B2 ruthenium aluminide by r2SCAN meta-GGA (remark: doubtful: it includes the strain energy of another functional's geometry) -> formation energy from the elements -0.71 eV per atom [expt.: formation enthalpy -124 kJ/mol (give or take 0.017, by direct synthesis calorimetry)]
rock-salt potassium fluoride by GGA-PBEsol -> computed smallest direct gap 6.142 eV [expt.: band gap 11.0 eV (NaCl structure, approximate value)]